Crystal, Space group, Case, Theory, Result, experiment
BiTeI, -, "ultrathin sheet, strained +2% along both in-plane axes", DFT-PBEsol, lowest optical phonon at the zone centre (negative if imaginary) 65.09 cm⁻¹, -
Ba2SnZrO6, P4/mmm, -, SevenNet-l3i5 (machine-learned potential), bulk modulus 147 GPa, -
YFe5, P6/mmm, -, DFT-PBEsol, lattice constant a 4.898 Å; lattice constant c 3.879 Å; density 7.585 g/cm³; mean distance to the nearest neighbour 2.471 Å; shortest distance from Fe to its first shell of neighbours 2.400 Å; longest distance from Fe to its first shell of neighbours 2.449 Å, "a = 4.87, c = 4.06 Å (diffraction)"
BiPd intermetallic, "P2_1/c, no. 14", -, DFT-PBEsol, density of states within about 0.4 eV of the Fermi level 0.447 states/eV per atom; energy relative to the Cmc21 structure -3.88 meV/atom, -